DFT results

Compound  Symmetry  System  Method  Remark  Result  experiment
monoclinic MgCd3Te4  Pm  -  DD-r2SCANH  -  calculated widest band gap in the vicinity of the Fermi level 2.368 eV; calculated energy separation between the highest filled and lowest empty states 2.368 eV  -
MgCu2SiS4  Pmn21  -  DD-RSH-CAM  -  calculated widest band gap in the vicinity of the Fermi level 3.755 eV; calculated energy separation between the highest filled and lowest empty states 3.755 eV  band gap 3.2 eV (powder, UV/Vis/NIR diffuse reflectance)
tetragonal Ni8In2Bi  P4/mmm  Vac_In^{0} center, simulation box of 44 atoms  r2SCAN+rVV10  -  density of states N(E) averaged over approximately E_F ± 0.4 eV 0.757 states/eV per atom; near-E_F spin polarization -32.92 %; net spin magnetic moment per cell 6.742 Bohr magnetons; largest local spin magnetic moment μ_spin 0.528 Bohr magnetons  -
monoclinic SrCa3Y2O6  Cm  -  HSE06  -  E_f -2.87 eV/atom  -
orthorhombic WSSe  Pnma  freestanding sheet, 1 monolayer  rMS-RPBEl  -  ionization energy 5.25 eV  -
trigonal Au3Ag2In4  P3m1  -  WC  doubtful  density of states N(E) averaged over approximately E_F ± 0.2 eV 0.344 states/eV per atom  -
VNi2Ge  -  thin film exposing the (010) face, thickness: approx. 8 Å, indexing: ordered cell, substitution: Co for outermost Ni  PBEsol  -  density of states N(E) averaged over approximately E_F ± 0.2 eV 0.991 states/eV per atom  -
Ca2Pt3Sn  R-3m  Au substituting for Pt, 1 in 12  r2SCAN-L  doubtful: it includes the strain energy of another functional's geometry  substitution energy 0.74 eV  -
rhombohedral BeHgS2  R3m  Al_Hg center, 1 in every 13 substituted  PBEsol  doubtful  substitution energy -1.59 eV  -
orthorhombic Hf2VTa6C6  Immm  -  r²SCAN  -  E_f -0.71 eV/atom  -
trigonal HfSn3S7Te  P3m1  Sc_Hf center, 1 in every 4 substituted  GAM  -  density of states N(E) averaged over approximately E_F ± 0.4 eV 0.195 states/eV per atom  -
TiO2-II  -  In_Ti center, 1 in every 16 substituted  TM  doubtful: the moment doesn't fit the electron count, so bands are partly filled on this k-mesh  net spin magnetic moment per cell 0.862 Bohr magnetons; largest local spin magnetic moment μ_spin 0.064 Bohr magnetons  -